First-principles data

Crystal; Space group; Theory; ΔHf [eV atom⁻¹]; observed
β-FeB; Pnma; PET-OMATPES (a learned potential that was trained on r2SCAN), at its own relaxed structure and not DFT's; -0.24; formation enthalpy = -71.13 kJ/mol (298 K)
spinel Fe2CdO4; Fd-3m, no. 227; r2SCAN+rVV10; -1.56; formation enthalpy = -1065 kJ/mol (298 K)
tetragonal Tl6SeI4; P4/mnc, no. 128; MS2; -0.51; formation enthalpy = -609.7 kJ/mol (298 K, EMF)
Zn4Si2O7(OH)2·H2O; Imm2; MS2; -1.71; formation enthalpy = -3865 kJ/mol for Zn4Si2H4O10 (298.15 K, melt solution calorimetry)
Ruddlesden-Popper ZrBa2S4; -; r2SCAN+D4; -2.24; -
α-SbO2; -; PET-OMATPES (a learned potential that was trained on r2SCAN), at its own relaxed structure and not DFT's; -1.52; formation enthalpy = -907.5 kJ/mol for Sb2O4 (cervantite, 298.15 K)
CsCl-type CsBr; -; AM05; -1.73; formation enthalpy = -405.8 kJ/mol (298 K)
orthorhombic Rh2S3; Pbcn, no. 60; r2SCAN meta-GGA; -0.62; formation enthalpy = -243 kJ/mol (orthorhombic, 298 K)
double perovskite NbInSr2O6; P21/c, no. 14; r2SCAN+D3; -2.94; -
C15 Ir2Y; Fd-3m, no. 227; DFT-LDA; -0.81; formation enthalpy = -178.2 kJ/mol (powder, direct synthesis calorimetry at 1473 K)
hexagonal Ti5Ge3; P63/mcm, no. 193; AM05; -0.77; formation enthalpy = -0.7234 eV/atom (powder, 298 K, Knudsen effusion mass spectrometry)
CeN; Fm-3m; r2SCAN meta-GGA; -1.71; formation enthalpy = -78.2 kcal/mol, or -1.7 eV/atom (298 K)
tetragonal AuLaSb2; P4/nmm, no. 129; LAK; -0.74; -
monoclinic Li2SO4·H2O; P21, no. 4; r2SCAN+D4; -1.77; formation enthalpy = -411.57 kcal/mol for Li2SO4(H2O) (298 K)
Pt2Er Laves phase; -; vdW-DF3-opt2; -1.13; formation enthalpy = -323.3 kJ/mol (powder, direct synthesis calorimetry)
rhombohedral InO3H3; R-3, no. 148; PBE+D3; -1.30; InO3H3 (Im-3): formation enthalpy = -895 kJ/mol (298 K)